Calculated properties

When ZnCoSi2O6 (space group C2/c) is calculated with r²SCAN+U, the volume is 11.0 Å³/atom. We ran r2SCAN meta-GGA on dimagnesium nickel tetrahydride (space group #227) (nonmagnetic calculation) and found that its volume is 9.1 Å³/atom. In experiments on Mg2NiH4 (C2/m), the volume is 9.81 Å³/atom (diffraction). When Ac2PtGe (space group Fm-3m) is calculated with r2SCAN meta-GGA, the volume is 28.4 Å³/atom. We ran r²SCAN+rVV10 on FeZrI (space group P-3m1) and found that its volume is 23.8 Å³/atom. We ran HSE06 hybrid DFT on Cs3Mg2F7 (space group #139) and found that its volume is 17.2 Å³/atom. When Cs2MgPb (space group #129) is calculated with r2SCAN meta-GGA, the volume is 53.9 Å³/atom. We ran r2SCAN meta-GGA on Sr4MnO5 (space group #47) and found that its volume is 15.7 Å³/atom. When Cs2CuBeF6 (space group #2) is calculated with r2SCAN meta-GGA, the volume is 17.5 Å³/atom. When thallium(I) metaphosphate (space group #163) is calculated with r²SCAN+rVV10, the volume is 14.5 Å³/atom. When Na2PdTe (space group #63) is calculated with r2SCAN meta-GGA, the volume is 24.3 Å³/atom. We ran GGA-PBE on NaBaPdH3 (space group #194) and found that its volume is 16.4 Å³/atom. When K4Cu3Cl8 (space group #139) is calculated with r²SCAN+rVV10, the volume is 26.3 Å³/atom. When Li6Pt3Sn (space group R3m) is calculated with r2SCAN meta-GGA, the volume is 14.6 Å³/atom. When LaCuMgTe3 (space group #63) is calculated with r²SCAN+rVV10, the volume is 26.7 Å³/atom. When lanthanum monophosphide (space group #63) is calculated with GGA-PBE, the volume is 26.2 Å³/atom. When LaP (Fm-3m) is measured, the volume is 27.18 Å³/atom (diffraction). When silver aluminium oxide (space group #194) is calculated with GGA-PBE, the volume is 11.4 Å³/atom. In the lab, it shows a volume of 11.09 Å³/atom (diffraction). We ran GGA-PBE on MoSi2 (space group P6222) and found that its volume is 13.6 Å³/atom. When MoSi2 (I4/mmm) is measured, the volume is 13.42 Å³/atom (diffraction). When NaAuS2 (space group #12) is calculated with HSE06 hybrid DFT, the volume is 23.2 Å³/atom. When CsICl2 (space group R-3m) is calculated with GGA-PBE, the volume is 39.1 Å³/atom. As measured, it has a volume of 35.27 Å³/atom (diffraction). When Cu2Be3S4 (space group #215) is calculated with GGA-PBE, the volume is 15.2 Å³/atom. When Ca2VO3Cl (space group #129) is calculated with r2SCAN meta-GGA, the volume is 14.3 Å³/atom. We ran r2SCAN meta-GGA on Na3ZrF6 (space group #12) and found that its volume is 14.1 Å³/atom. When calcium zinc oxysulfide (space group #156) is calculated with r2SCAN meta-GGA, the volume is 17.2 Å³/atom. We ran r2SCAN meta-GGA on LiBe3AlO5 (space group #160) and found that its volume is 7.3 Å³/atom.